First-principles data

Crystal  Symmetry  Method  Volume per atom [Å^3/atom]  measured
LaGdFeSi2  C2/m  GGA-PBE  21  -
lithium hexafluorostannate (Li₂SnF₆)  P3̄1m  r2SCAN+rVV10  10  -
EuTaO4  P2/c  r²SCAN  13  -
1T-niobium(IV) selenide  -  r2SCAN+rVV10  22  NbSe2 (P-6m2): volume = 22.24 Å³/atom (diffraction)
NbTcB  Pmma  r²SCAN  12  -
SnBi₂  R3̄m  r²SCAN  38  -
EuSb₂O₄Br  P4/mmm  r²SCAN  17  -
KAcTi2O6  R3m  r2SCAN+rVV10  12  -
Rb2BaCl4  I-42d  r2SCAN0  31  -
VSeI  P3̄m1  r2SCAN+rVV10  27  -
AlVO4  I-4  r2SCAN+U  20  -
TiCo₂Al₅  I4/mmm  r²SCAN  14  -
orthorhombic YMnO3  Pnma  r²SCAN  11  YMnO3 (P63cm): volume = 12.49 Å³/atom (diffraction)
Zn₄TlAs₃  Amm2  r²SCAN  22  -
TlZnCl₃  Pnma  r²SCAN  28  -
CuMnF₄  I4/mcm  r2SCAN+U  11  -
LaYNiMnO₆  Pc  r²SCAN  11  -
4H-SrMnO3  P63/mmc  r²SCAN  12  volume = 11.64 Å³/atom (diffraction)
tricesium arsenide (Cs₃As)  P6₃/m  r2SCAN+rVV10  51  Cs3As (P63cm): volume = 46.77 Å³/atom (293 K, diffraction)
Li₅O₂F  P3m1  r²SCAN  9  -
CsSc2Au2  I4/mmm  GGA-PBE  35  -
Ta3OsC  P4/nmm  r²SCAN  14  -
KCaAs  Pnma  r2SCAN+rVV10  30  -
CrTcO₄  I4₁md  r2SCAN+U  10  -